Simulation summary

Within HSE06@PBE, GaAlO3(0001) [No. 148] (film thickness 17.9 Å) is found to have a conduction band minimum below the vacuum level of 2.57 eV.
GaSe(11-20) [No. 194] (film thickness 7.7 Å) was studied in PBE+SOC, where its computed bandgap energy equals 0.71 eV. When bulk GaSe (layered) is measured, the band gap is 2.05 eV (300 K, direct).
Within DFT-PBEsol, Ba2N(11-20) [No. 166] (film thickness 5.9 Å) is found to have a near-Fermi-level density of states (DOS, window half-width ≈ 0.2 eV) of 0.625 states/eV per atom.
Within SCAN, the (110) surface plane of galena (PbS) (film thickness 8.5 Å) (remark: doubtful: it includes the strain energy of another functional's geometry) is found to have an E_surf of 0.33 J/m².
Within PBEsol+D3, a two-dimensional structure of GeSSe [No. 156] (layer number N = 1) (remark: doubtful) is found to have a valence band maximum below the vacuum level of 5.61 eV.
Within PW91, Pd is found to have a VRH shear modulus G of 35.97 GPa, a Young's modulus (Voigt–Reuss–Hill average) of 100.7 GPa, an elastic tensor component C11 of 189.4 GPa, an elastic tensor component C12 of 157.1 GPa, an elastic tensor component C44 of 60.89 GPa and a Poisson's ratio (Voigt–Reuss–Hill average) of 0.400. In the lab, Pd (Fm-3m) shows a shear modulus of 48.3 GPa, a Young's modulus of 121 GPa (isotropic mean value), a C11 of 227.1 GPa (single crystal, 300 K), a C12 of 176.04 GPa (single crystal, 300 K), a C44 of 72 GPa (cubic, single crystal, 298 K, adiabatic) and a Poisson's ratio of 0.39 (polycrystal, 295 K).
Al2InGaO6 [No. 146] was studied in SevenNet-l3i5 (machine-learned potential), where its atomic volume equals 10.0 Å³ per atom.
rock-salt CaTe(001) [No. 225] (film thickness 15.7 Å) was studied in PBEsol+D3(BJ), where its conduction band minimum below the vacuum level equals 3.10 eV. In experiments on CaTe (Fm-3m), the electron affinity is 3.53 eV (temperature dependence of conductivity and thermionic emission).